First-principles data

Q: What does r2SCAN give for CuNbO$_3$ (space group R$\bar{3}$)?
A: The atomic volume is 11.4 Å³/atom.
In the lab, CuNbO3 (C2/m) shows a volume of 13.54 Å³/atom (diffraction).

Q: What does r2SCAN+rVV10 give for Co2SbSe (space group P-6m2)?
A: The atomic volume is 16.6 Å³/atom.

Task: estimate the r2SCAN+rVV10 result for Ag$_3$SiTe$_4$ (space group I$\bar{4}$2m).
Answer: atomic volume 29.9 Å³/atom

Task: estimate the r2SCAN0 result for Sr7ZnZr8(BO3)16 (space group P1) (no spin).
Answer: atomic volume 11.9 Å³/atom